## BN (#187), freestanding sheet, 1 layer
revPBE results
calculated lowest direct bandgap: 4.697 eV
experimental value: BN (hexagonal (layered), P63/mmc): smallest direct gap 6.42 eV (film, 300 K, photocurrent excitation spectroscopy)

## ordered WSe1.5Te0.5 (#12), freestanding sheet, 1 layer
HSE06@PBE results
calculated lowest direct bandgap: 1.991 eV

## ordered AlP0.5As0.5 (#160), (11-20) slab, 4.0 Å film
HSE03 results
calculated lowest direct bandgap: 2.730 eV

## 3R-MoSe2
HSE06 hybrid DFT results
remark: doubtful: the step to a band edge, which was taken from another method's bands, may not hold here
calculated lowest direct bandgap: 2.103 eV
experimental value: MoSe2 (P63/mmc): smallest direct gap 1.57 eV (300 K, A exciton transition energy, exciton binding not added)